DFT results

When RbSn2P3O12 (R-3) is measured, the volume is 13.39 Å³/atom (293 K, diffraction). Within DFT-PBEsol, NASICON-type RbSn2P3O12 is found to have an average volume per atom of 14 A^3/atom.

Measurements on unstrained GaN (P63mc) find a volume of 11.52 Å³/atom (diffraction). wurtzite GaN (+1.5% biaxial strain in the (11-20) plane) was studied in MACE-MPA-0+D3(BJ) (machine-learned potential), where its average volume per atom equals 12 A^3/atom.

When ZrO2 (Pca21) is measured, the volume is 11.28 Å³/atom (diffraction). Within PET-MAD-S 1.6+D3(BJ) (machine-learned potential), ferroelectric orthorhombic ZrO2 is found to have an average volume per atom of 11 A^3/atom.

Within PET-OMat-S (machine-learned potential), TaVAsP (No. 44) is found to have an average volume per atom of 16 A^3/atom.

Within SevenNet-0 (machine-learned potential), Ce4AuPdCu2 (No. 47) (remark: doubtful: it relaxed to a cell whose proportions differ from the given one's by over 8%) is found to have an average volume per atom of 22 A^3/atom.

Within EAM (force field), ordered W0.25Mo0.75 (No. 10) is found to have an average volume per atom of 16 A^3/atom.

Experimentally, YPtSb (F-43m) has a volume of 23.05 Å³/atom (diffraction). Within DFT-PBE, YPtSb (No. 216) is found to have an average volume per atom of 24 A^3/atom.

Within PET-OMat-S (machine-learned potential), V4Co4N (Imm2) is found to have an average volume per atom of 11 A^3/atom.

As measured, Ir (Fm-3m) has a volume of 14.15 Å³/atom (diffraction). fcc Ir was studied in DFT (LDA), where its average volume per atom equals 14 A^3/atom.

When unstrained Sc2O2S (P63/mmc) is measured, the volume is 13.43 Å³/atom (diffraction). Within PET-OMAD-S (machine-learned potential), Sc2O2S (No. 194) (+1% uniaxial strain along [1-100]) is found to have an average volume per atom of 13 A^3/atom.

In experiments on TiO2 (P42/mnm) at ambient pressure, the volume is 10.38 Å³/atom (diffraction). TiO2 (P42/nmc) (at 16 GPa) was studied in DFT-PBEsol, where its average volume per atom equals 9 A^3/atom.

Within DFT-r2SCAN, W2CoPt (Pmm2) (at 4 GPa) is found to have an average volume per atom of 14 A^3/atom.

Within CHGNet 0.3.0 (machine-learned potential), MgFeO3 (No. 148) (+4.5% biaxial strain in the (0001) plane) is found to have an average volume per atom of 11 A^3/atom.

Within PET-OMAD-S (machine-learned potential), CaSn3Se2S2 (No. 123) is found to have an average volume per atom of 25 A^3/atom.

Within PET-OMat-S+D3(BJ) (machine-learned potential), ordered Mg0.25Zn0.75O (No. 121) (-1.5% biaxial strain in the (100) plane) is found to have an average volume per atom of 12 A^3/atom.

When HgS (F-43m) is measured, the volume is 25.05 Å³/atom (diffraction). Within DFT-PBEsol, rock salt HgS is found to have an average volume per atom of 20 A^3/atom.